Computed values

With SevenNet-0 (machine-learned potential), we obtain for the BaLaFeO4 (100) surface (space group I4mm) (7.5 Å thick film) a surface formation energy of 0.72 J/m².
With r²SCAN+rVV10, we obtain for Ba2LaRuO6 (space group P-1) (remark: not the ground state) a calculated largest gap near EF of 0.959 eV and a calculated HOMO-LUMO energy gap ΔEHL of 0.959 eV.
With TM, we obtain for ordered Ta0.5Nb0.5As0.25P1.75 (space group P1) (remark: doubtful: it includes the strain energy of another functional's geometry) an E_f of -0.73 eV/atom.
Calculations on the Mn2Ge (001) surface (space group I4/mmm) (12.3 Å thick film) with r²SCAN yield a surface formation energy of 0.86 J/m².
Calculations on Pd5Ni7 (space group C2/m) with MEAM (force field) yield a lowest optical-branch frequency at the BZ center (negative for an imaginary mode) of 76.06 1/cm.
With r²SCAN, we obtain for the (010) surface of TiWO5 (space group Cm) (5.7 Å film) an ionization potential of 7.20 eV.
With LDA, we obtain for the (100) surface of PtNi2 (space group C2/m) (15.4 Å film) a near-Fermi-level density of states (DOS, window half-width ≈ 0.2 eV) of 1.765 states/eV per atom, a near-EF spin polarization of -64.71 % and a maximum spin magnetic moment on a single atom of 0.831 μB.
With r²SCAN, we obtain for a neutral W antisite on the Ru site (next to 8 Ru, 2 Ta and 2 W) in TaWRu6 (space group P4/mmm) (simulation box of 32 atoms) an average outward displacement of the defect's nearest neighbors of 0.024 angstrom and a greatest distance moved by any host atom of 0.096 angstrom.
With PET-OMat-S (machine-learned potential), we obtain for ZrGe3 (space group Cmcm) an E_f of -0.37 eV/atom.
Calculations on As on the Sb site (site 3 of 3) in La2Ir3AgSb4 (space group C222) (1 out of 12) with r²SCAN+SOC yield a near-Fermi-level density of states (DOS, window half-width ≈ 0.4 eV) of 0.455 states/eV per atom.
Measurements on Sr2CdAs2 (Cmc21) find a volume of 28.52 Å³/atom (150 K, diffraction). Calculations on Sr2CdAs2 (space group Cmc21) with HSE06 yield a cell volume per atom of 29.1 Å3/atom.
With r²SCAN, we obtain for L12 FePd3 (space group Pm-3m) (remark: doubtful: the average over energy may be far from the value at the Fermi level itself, and can even change the other way) a near-Fermi-level density of states (DOS, window half-width ≈ 0.4 eV) of 0.737 states/eV per atom and a near-EF spin polarization of -47.98 %.
With RS-DDH, we obtain for Cd substituting for Mg (6-fold site) in Mg2Mo3O8 (space group P63mc) (1 in 4) (remark: doubtful: a label or description may not fit the structure that was computed) a calculated largest gap near EF of 1.791 eV and a calculated HOMO-LUMO energy gap ΔEHL of 1.791 eV.
Calculations on the CrB-type strontium monogermanide (001) surface (18.6 Å thick film) with r²SCAN yield a mean nearest-neighbour (NN) spacing of 2.920 angstrom, a film thickness t from the outermost nuclear positions of 17.25 angstrom and a separation of the closest pair of atoms of 2.523 angstrom.
Calculations on an ultrathin sheet of ordered Sn0.5Ge0.5S0.5Se1.5 (space group P21/m) (2 ML) with HSE12s (remark: doubtful: differences from other cells or methods may come from unequal k-meshes, smearings or other settings) yield a calculated min. direct gap of 1.044 eV.
With r²SCAN+SOC, we obtain for Si on the As site in CuGeAsTe (space group R3m) (1 out of 7) a near-Fermi-level density of states (DOS, window half-width ≈ 0.4 eV) of 0.245 states/eV per atom.
With PBEsol, we obtain for the U2Ir2In (100) surface (space group P4/mbm) (11.4 Å thick film) (remark: doubtful) a maximum spin magnetic moment on a single atom of 1.961 μB.
With optB88-vdW, we obtain for Cs2IrBr5 (space group P4/mmm) a net magnetic moment μ of 0.07 μB per atom.
Calculations on a (110)-oriented slab of TiRu2Si (roughly 15 Å in thickness, outermost Si sites occupied by Sn) with WC yield an E_vac − EF of 4.11 eV.
Calculations on Ti substituting for Mo in A15 Mo3Pt (space group Pm-3n) (1 in 24) with HSE06 yield a near-Fermi-level density of states (DOS, window half-width ≈ 0.4 eV) of 0.725 states/eV per atom.
When NiMoO4 (C2/m) is measured, the band gap is 2.2 eV and the ordered moment is 1.62 μB (for Ni, 1.5 K, neutron powder diffraction). Calculations on alpha-nickel(II) molybdate (space group C2/m) with HSE06 yield a calculated largest gap near EF of 4.182 eV, a calculated HOMO-LUMO energy gap ΔEHL of 4.182 eV and a maximum spin magnetic moment on a single atom of 1.744 μB.
With rev-vdW-DF2, we obtain for AuSn3Sb (space group P21/c) a near-Fermi-level density of states (DOS, window half-width ≈ 0.4 eV) of 0.404 states/eV per atom.
With PBEsol, we obtain for a neutral Sn vacancy defect in TiRh2Sn (space group I4/mmm) (pure-element reservoirs, 32-atom supercell) a formation enthalpy of 2.66 eV.
Calculations on the (100) surface of PdNiAu6 (space group I4/mmm) (6.0 Å film) with HSE06 (remark: doubtful) yield an E_vac − EF of 5.03 eV.